Calculated properties

We ran MACE-MPA-0 (machine-learned potential) on ordered AgCl₀.₈Br₀.₂ (C2/m) (remark: without LO-TO splitting) and found that its highest optical phonon frequency at Γ is 178 cm-1.
We ran PBE+D3(BJ) on berndtite (SnS₂) (P3̄m1) ((0001) biaxial strain, ε = +0.5%) (remark: without LO-TO splitting) and found that its highest optical phonon frequency at Γ is 327 cm-1. In experiments on unstrained SnS2 (P-3m1), the highest zone-centre phonon is 339 cm⁻¹ (single crystal, room-temperature far-infrared reflectivity).
When wurtzite GaN (P63mc) is calculated with GGA-PBEsol (remark: without LO-TO splitting), the highest optical phonon frequency at Γ is 677 cm-1. When GaN (P63mc) is measured, the highest zone-centre phonon is 692 cm⁻¹ (300 K, inelastic x-ray scattering).
When Pb₂AgAu (Fm3̄m) is calculated with MACE-MPA-0 (machine-learned potential) (remark: without LO-TO splitting), the highest optical phonon frequency at Γ is 67 cm-1.
We ran r2SCAN+rVV10 on hexagonal GeSb4Te7 (P-3m1) (+2.4% biaxial strain in the (0001) plane) (remark: without LO-TO splitting) and found that its highest optical phonon frequency at Γ is 165 cm-1.
When CsCl-type NiBe is calculated with GGA-PBE (remark: without LO-TO splitting), the highest optical phonon frequency at Γ is 478 cm-1.
We ran GGA-PBE on a sheet of WSeTe (remark: without LO-TO splitting) and found that its highest optical phonon frequency at Γ is 270 cm-1.
We ran GGA-PBEsol on Cd₄KP₃ (R3̄m) (remark: without LO-TO splitting) and found that its highest optical phonon frequency at Γ is 268 cm-1.
We ran GGA-PBEsol on InAgPBr (P2/m) (remark: without LO-TO splitting) and found that its highest optical phonon frequency at Γ is 267 cm-1.
We ran SevenNet-0 (machine-learned potential) on FeLiK₂F₆ (P3̄m1) (remark: without LO-TO splitting) and found that its highest optical phonon frequency at Γ is 537 cm-1.
When Al₂CoRu (P4/mmm) (applied [110]–[001] shear of +2.25%) is calculated with r²SCAN (remark: without LO-TO splitting), the highest optical phonon frequency at Γ is 395 cm-1.
When GeBi2Te4 (R-3m) (-3% biaxial strain in the (0001) plane) is calculated with optB88-vdW (remark: without LO-TO splitting), the highest optical phonon frequency at Γ is 156 cm-1. As measured, unstrained GeBi2Te4 (R-3m) has a highest zone-centre phonon of 159.8 cm⁻¹ (single crystal, 4 K, Raman scattering).